Simulation summary

formula	space group	system	theory	remark	result	measured
NiFe2Ti3	P4/mmm	-	GGA-PBEsol	-	density of states within about 0.4 eV of the Fermi energy 0.876 states/eV per atom; highest Γ-point phonon frequency of the simulation cell 326.2 cm-1	-
RhFeBaP2	I-4m2	-0.5% [001] uniaxial strain	r²SCAN	-	calculated bandgap energy 0.00 eV	-
Ti2MoPt	Fm-3m	-	SCAN	-	density of states within about 0.2 eV of the Fermi energy 0.336 states/eV per atom; average Fermi velocity 3.401 10⁵ m/s	-
Ta4SiC2Sb	P-6m2	-	SevenNet-l3i5 (machine-learned potential)	-	lowest optical-branch frequency at the BZ center (negative for an imaginary mode) 49.98 cm-1	-
BiAs2PS6	Pm	-	r2SCAN+D3(BJ)	doubtful: two programs disagree under rVV10	hole effective mass (harmonic mean over directions) 1.415 m₀	-
ZnHgCa2Te4	R3m	-	r2SCAN+D4	-	electron band mass 0.12 m₀	-
Pb2Pt2Pd	R-3m	-	HSE	without LO-TO splitting	maximum zone-center phonon frequency (no LO-TO splitting) 143 cm-1	-
LaBaNaBr6	P3	-	HSE	-	V/N 31.0 Å³ per atom	-
HgSn3Pb2Te6	Cm	-	r²SCAN	-	ΔH_f -0.30 eV atom⁻¹	-
AgK2Sb	Cmcm	-2.25% [100] uniaxial strain	vdW-DF3-opt1	-	strain energy 2.299 meV/atom; uniaxial stress (tension positive) -0.958 GPa	-
alpha-Ti3Au	-	-	MACE-MPA-0 (machine-learned potential)	-	V/N 16.8 Å³ per atom	volume 17.83 Å³/atom (diffraction)
AgCuBa2O3	Cm	-	rev-vdW-DF2	-	electron band mass 0.79 m₀	-